Calculated properties

Q: What does LAK give for wurtzite AlAs(101̄0) surface (space group P6₃mc) (6.9 Å thin film) (remark: doubtful: it includes the strain energy of another functional's geometry)?
A: The γ_surf is 0.77 J m-2.

Experiment gives bulk GaPO4 (P3121) a band gap of 7.1 eV.
Q: What does PBE0@PBE give for GaPO₄(100) surface (space group I4̄) (7.4 Å thin film)?
A: The theoretical electronic band gap is 5.86 eV.

Q: What does GGA-PBEsol give for Fe(111) surface (space group Fm3̄m) (21.6 Å thin film) (remark: doubtful)?
A: The density of states within about 0.2 eV of the Fermi energy is 1.768 states/eV per atom.

Q: What does PET-MAD-S 1.6 (machine-learned potential) give for Ti₃C₂F (space group P4̄m2)?
A: The compression modulus is 168 GPa.

Task: estimate the r2SCAN+rVV10 result for a neutral Se interstitial in ZrSSe (space group P6₃mc) (24-atom supercell, referenced to the pure elements) (remark: doubtful: it includes the strain energy of another functional's geometry).
Answer: E_form 1.01 eV

Task: estimate the RPBE result for BAlN₂(010) surface (space group Pmn2₁) (10.1 Å thin film).
Answer: VBM depth below vacuum 4.59 eV

Task: estimate the GGA-PBE result for GeSiO₄(100) surface (space group P4̄2₁m) (4.3 Å thin film) (remark: doubtful: it includes the strain energy of another functional's geometry).
Answer: γ_surf 0.84 J m-2

Task: estimate the GGA-PBE result for Ta3V (space group Fm-3m) (remark: doubtful: it includes the strain energy of another functional's geometry).
Answer: mixing enthalpy (reference states: V and Ta, both in space group Im3̄m) 44.77 meV atom⁻¹

Q: What does vdW-DF give for IrTi₃Si₄ (space group Pm) (remark: doubtful: the average over energy may be far from the value at the Fermi level itself, and can even change the other way)?
A: The density of states within about 0.4 eV of the Fermi energy is 0.556 states/eV per atom.

Task: estimate the GGA-PBE result for a neutral Ru-on-Ta antisite in TaRu3 (space group Pm-3m) (32-atom cell, Ru-rich).
Answer: E_form 0.56 eV

Q: What does rSCAN give for Ni incorporated on the Ir sublattice in A15 IrMo₃ (1 out of 8)?
A: The density of states within about 0.4 eV of the Fermi energy is 1.026 states/eV per atom.

Task: estimate the PET-OMat-S (machine-learned potential) result for Ga incorporated on the Ge sublattice (site 1 of 2) in ZrHfGe₂O₈ (space group C2) (1 out of 4).
Answer: ΔE_sub 1.41 eV

Task: estimate the CHGNet 0.3.0+D3(BJ) (machine-learned potential) result for a two-dimensional (2D) nanosheet of GeSSe (space group P3m1) (2 layers thick).
Answer: cleaving energy 0.42 J m-2

Q: What does PET-OMAD-S (machine-learned potential) give for Pd₂GeSi(100) surface (space group Pmn2₁) (3.5 Å thin film)?
A: The γ_surf is 1.29 J m-2.

Task: estimate the MACE-MPA-0 (machine-learned potential) result for Pb₂SSe (space group R3̄m).
Answer: heat of formation -0.56 eV atom⁻¹

Task: estimate the revPBE result for Mo(111) surface (4.5 Å thin film) (remark: doubtful).
Answer: density of states within about 0.2 eV of the Fermi energy 0.648 states/eV per atom

Task: estimate the revPBE+D3 result for the (11-20) surface of MgZnSe2 (space group P3m1) (10.4 Å film).
Answer: VBM depth below vacuum 5.86 eV

Q: What does GGA-PBE give for Ag₆Au(112̄0) surface (space group R3̄) (7.6 Å thin film)?
A: The WF is 4.11 eV.

Task: estimate the rev-vdW-DF2 result for InNbS2Se2 (space group Pm).
Answer: density of states within about 0.4 eV of the Fermi energy 0.276 states/eV per atom

Q: What does LAK give for Si incorporated on the N sublattice in H₄NF (space group P6₃mc) (1 out of 6)?
A: The M_tot per cell is 1 μ_B and the maximum site-projected spin moment is 0.160 μ_B.

Task: estimate the HSE06@PBE result for SrBaPI (space group R3m).
Answer: theoretical lowest direct bandgap 2.138 eV

Task: estimate the PBE+D3(BJ) result for a two-dimensional (2D) nanosheet of Bi₂MnSe₂Te₂ (space group R3̄m) (2 layers thick).
Answer: EA 3.89 eV

Q: What does HSE06@PBE give for a (101) film of HfO2 (about 9 Å thick, with S for the outermost O)?
A: The theoretical electronic band gap is 3.61 eV.

Q: What does GGA-PBE give for AlAgCo₄Ti₂(100) surface (space group Cmmm) (6.0 Å thin film)?
A: The WF is 4.23 eV.

Q: What does PET-OMAD-S (machine-learned potential) give for AlGa₃N₄ (space group Pm)?
A: The heat of formation is -0.83 eV atom⁻¹.

Q: What does PET-OMAD-S (machine-learned potential) give for MoW (space group Cmme)?
A: The heat of formation is 0.00 eV atom⁻¹.

Task: estimate the GGA-PBEsol result for Fe incorporated on the Mo sublattice (next to 3 S, 2 Se and 1 Te) in a sheet of Mo₂S₂SeTe (dopant: Fe, 25%).
Answer: M_tot per cell 2 μ_B and maximum site-projected spin moment 1.736 μ_B

Task: estimate the DFT-LDA result for ZrHfSiGeO₈ (space group P2) (remark: doubtful: it includes the strain energy of another functional's geometry).
Answer: alloy formation enthalpy from the C222 parent compounds HfZrSi₂O₈ and HfZrGe₂O₈ 2.833 meV atom⁻¹

Task: estimate the GGA-PBEsol result for Ag₄K₂S₃ (space group C2/m).
Answer: heat of formation -0.50 eV atom⁻¹

Q: What does r2SCAN meta-GGA give for Fe2Ni3 (space group R-3m)?
A: The density of states within about 0.4 eV of the Fermi energy is 0.935 states/eV per atom, the spin polarization near EF is -70.12 % and the maximum site-projected spin moment is 2.838 μ_B.

Task: estimate the DFT-LDA result for a sheet of 1T-TiSe2 (space group P-3m1) (1 layer).
Answer: heat of formation -1.12 eV atom⁻¹

When SnSe2 (P-3m1) is measured, the volume is 25.73 Å³/atom (diffraction).
Q: What does vdW-DF-cx give for 1T-SnSe2 (space group P-3m1)?
A: The atomic volume is 25.7 Å3/atom.